How well do first-principles methods describe BaMo6S8 (R-3)?

Lattice constant c
- expt.: 11.773 Å (Chevrel phase, rhombohedral, 295 K, neutron powder diffraction)
- calculated, DFT-PBEsol: 11.73 Å
- calculated, DFT-r2SCAN: 11.85 Å

Volume
- expt.: 19.54 Å³/atom (177 K, diffraction)
- calculated, DFT-r2SCAN: 20.11 Å³/atom
- calculated, DFT-PBE: 20.03 Å³/atom
- calculated, PET-OMat-S (machine-learned potential): 20.15 Å³/atom
- calculated, DFT-PBEsol: 18.8 Å³/atom
- calculated, MACE-MPA-0 (machine-learned potential): 19.99 Å³/atom

Lattice constant a
- expt.: 9.277 Å (177 K, diffraction)
- expt.: 9.31 Å (rhombohedral, hexagonal axes)
- expt.: 9.297 Å (Chevrel phase, rhombohedral, 295 K, neutron powder diffraction)
- calculated, DFT-r2SCAN: 9.368 Å
- calculated, DFT-PBEsol: 9.156 Å